Computed values

* Li1 O1 (space group P-62m, No. 189): AM05 volume 8.4 Å³/atom; vs lab value: Li1 O1 (P63/mmc): volume 8.37 Å³/atom (diffraction)
* Al1 Pd5 (space group C2/m, No. 12): r2SCAN-L formation energy -0.41 eV/atom